| Formula | Space group | System | Theory | Remark | Result | observed |
|---|---|---|---|---|---|---|
| BiIn | No. 187 | +2% uniaxial strain along [0001], other dimensions held | r2SCAN | doubtful: the k-mesh, or the interpolation on it, may be too coarse | density of states within about 0.2 eV of the Fermi level 0.513 states/eV per atom; energy relative to the unstrained cell 2.262 meV/atom; uniaxial stress, positive in tension 1.295 GPa | - |
| BrClH<sub>2</sub>O<sub>2</sub>PbSr | No. 156 | -0.8% uniaxial strain along [11-20] | B1WC | - | calculated band gap 4.06 eV | - |
| AuCs<sub>2</sub>Sb | No. 63 | - | PET-OMat-S (machine-learned potential) | - | formation energy -0.53 eV per atom | - |
| PtSeS | Pm | Pm order with 46% unlike pairs | HSE06+D3 | - | density 8.277 g/cm³; mean distance to the nearest neighbour 2.414 Å; lattice constant a 6.248 Å; lattice constant b 3.605 Å; lattice constant c 11.12 Å; β of the conventional cell 101.2 ° | - |
| Sb<sub>2</sub>SiZn | No. 33 | - | PET-OMAD-S (machine-learned potential) | - | formation energy 0.05 eV per atom | - |
| NaCuPS4 | I-4 | - | mBEEF | doubtful: it includes the strain energy of another functional's geometry | formation energy -0.53 eV per atom | - |
| rhombohedral graphite (C) | - | -1.5% uniaxial strain along [11-20] | vdW-DF2 | - | calculated band gap 0.00 eV | unstrained C (diamond, Fd-3m): band gap 5.4 eV (300 K) |
| AuNi<sub>2</sub>Pd<sub>9</sub> | No. 123 | at 9 GPa | LDA | - | density of states within about 0.4 eV of the Fermi level 1.492 states/eV per atom; spin polarisation near the Fermi level -26.95 %; largest spin moment on one atom 0.766 μB | - |
| AsBiGa<sub>2</sub>Sn<sub>4</sub> | No. 39 | - | PET-OMat-S (machine-learned potential) | - | volume 32.9 Å³ per atom | - |
| Ca7Bi3O2 | I4/mmm | +1.6% biaxial strain in the (001) plane | HSEsol | - | volume 24.8 Å³ per atom | - |
| CSe<sub>2</sub> | No. 136 | at 4.5 GPa | LDA | - | volume 21.4 Å³ per atom | - |
| MgS<sub>3</sub>Y<sub>2</sub> | No. 164 | - | TM | - | density of states within about 0.2 eV of the Fermi level 0.275 states/eV per atom | - |
| Co<sub>3</sub>Pd | No. 59 | - | TASK | - | net magnetic moment 1.50 μB per atom | - |
| C<sub>4</sub>Nb<sub>3</sub>ScY | No. 8 | +2.4% biaxial strain in the (001) plane | PBEsol | - | volume 13.7 Å³ per atom | - |
| Br<sub>4</sub>CuIn | No. 12 | -2.4% biaxial strain in the (100) plane | LDA | - | calculated band gap 0.33 eV | - |
| Ga<sub>2</sub>Se<sub>2</sub>Te | No. 109 | +0.75% biaxial strain in the (001) plane | r2SCAN | - | volume 29.4 Å³ per atom | unstrained Ga2Se2Te (I41md): volume 28.26 Å³/atom (diffraction) |
| Cs<sub>3</sub>F<sub>6</sub>Y | No. 225 | - | PET-OMat-S (machine-learned potential) | - | volume 25.4 Å³ per atom | Cs3F6Y (I4/mmm): volume 23.21 Å³/atom (diffraction) |
| CCrMoSi<sub>2</sub>Y<sub>2</sub> | No. 8 | - | PET-OMat-S (machine-learned potential) | - | bulk modulus 136 GPa | - |
| AgCu<sub>3</sub>Ga<sub>3</sub> | No. 107 | - | HSE06 | - | density of states within about 0.2 eV of the Fermi level 0.234 states/eV per atom | - |
| CH<sub>7</sub>P<sub>7</sub>O<sub>4</sub> | No. 7 | - | HSEsol | - | calculated smallest direct gap 2.350 eV | - |
| CuPd<sub>7</sub> | No. 139 | - | PBEsol | without LO-TO splitting | highest zone-center phonon frequency 235 cm⁻¹ | - |
| BSe | R-3m | at 3 GPa | HSE06+D3 | - | change in volume -8.021 % | - |
| FePd<sub>12</sub>Pt<sub>3</sub> | No. 123 | - | MACE-MPA-0 (machine-learned potential) | - | formation energy -0.05 eV per atom | - |
| ordered SnW<sub>0.5</sub>Mo<sub>0.5</sub>Se<sub>4</sub> | No. 156 | on the lattice of Sn2WMoS8 | rev-vdW-DF2 | - | calculated band gap 0.00 eV | - |